Computed values

## B2 cesium auride, at 4 GPa
PBE+D3(BJ) results
volume per atom: 30.2 A^3/atom
experiment: CsAu (Pm-3m) at ambient pressure: volume = 38.60 Å³/atom (293 K, diffraction)

## tetragonal Sr2ZrSnO6 (P4/mcc)
PBE results
volume per atom: 13.9 A^3/atom

## trigonal NiCu9Al2 (P-3m1), at 2.5 GPa
rev-vdW-DF2 results
volume per atom: 12.1 A^3/atom

## trigonal TaNbC (P3m1)
PET-OMAD-S (machine-learned potential) results
volume per atom: 13.7 A^3/atom

## monoclinic Nb3W3Co6Cu (Cm)
PBEsol results
volume per atom: 12.9 A^3/atom

## La2CoZrO6 (P4/mmm)
PET-OMat-S (machine-learned potential) results
volume per atom: 13.3 A^3/atom

## hexagonal MoSSe (P6_3mc)
GFN1-xTB (tight binding) results
remark: doubtful: it relaxed to a cell whose proportions differ from the given one's by over 8%
volume per atom: 18.9 A^3/atom

## orthorhombic ordered Zr0.25Ti0.75Si (Pmmm)
PBEsol results
volume per atom: 15.0 A^3/atom

## tetragonal ordered Ta0.5Nb0.5Co3 (P4/mmm), under uniaxial strain of +4.5% in the [001] direction
SevenNet-0 (machine-learned potential) results
volume per atom: 12.2 A^3/atom

## trigonal vanadium disulfide (P-3m1)
LDA results
volume per atom: 15.4 A^3/atom

## TiVSi2 (Cmmm)
PET-OMat-S (machine-learned potential) results
volume per atom: 13.8 A^3/atom

## monoclinic PtPdNi2Si4 (Pm)
BLYP results
volume per atom: 14.8 A^3/atom